Calculated properties

rVV10 predicts that lithium nitrate in #167 has a calculated Eg^dir of 3.35 eV.
an optimally tuned hybrid with spin-orbit coupling predicts that tetragonal lead titanate in #99 (on the r2SCAN structure) has a calculated Eg^dir of 3.90 eV.
G₀W₀@PBE gives silver tantalate in #161 (on the r2SCAN structure) a calculated Eg^dir of 3.60 eV.
PBE0 predicts that cadmium chloride in #166 has a calculated Eg^dir of 5.88 eV. Experimentally, it has a band gap of 6.4 eV (single crystal, near-normal-incidence reflectance).
r2SCAN0 predicts that rocksalt cadmium oxide has a calculated Eg^dir of 3.47 eV. Experiment gives it a smallest direct gap of 2.28 eV.
PBE0 gives Bi3O4Cl in #15 (on the r2SCAN structure) a calculated Eg^dir of 4.30 eV.
G₀W₀@r2SCAN gives rhombohedral bismuth triiodide in #148 (on the r2SCAN+rVV10 structure) a calculated Eg^dir of 3.60 eV. Experiment gives it a smallest direct gap of 1.96 eV (single crystal, spectroscopic ellipsometry).
PBE0 predicts that CsCl-type cesium auride (on the r2SCAN structure) has a calculated Eg^dir of 2.39 eV.
r2SCAN0 gives scheelite-type strontium molybdate in #88 a calculated Eg^dir of 6.52 eV.
PBE0 predicts that Tl3CuNb2Se12 in P21/c has a calculated Eg^dir of 2.48 eV.
HSEsol gives rhombohedral lanthanum aluminate a calculated Eg^dir of 5.41 eV. Measurements on LaAlO3 (R-3c) find a band gap of 5.6 eV (perovskite).
PBE0 predicts that RbCuZrS3 in Cmcm has a calculated Eg^dir of 2.23 eV. In experiments on it, the band gap is 1.44 eV (diffuse reflectance).
r2SCANh gives pyrochlore yttrium dititanate (on the r2SCAN structure) a calculated Eg^dir of 4.19 eV.
hybrid DFT (HSE06) gives vacancy-ordered double perovskite cesium tellurium bromide in #225 a calculated Eg^dir of 3.00 eV.
evGW0 gives BaSn2S5 in #56 (on the r2SCAN+rVV10 structure) a calculated Eg^dir of 2.99 eV.
B3LYP gives ZnB12O14(OH)10 in #14 a calculated Eg^dir of 8.02 eV.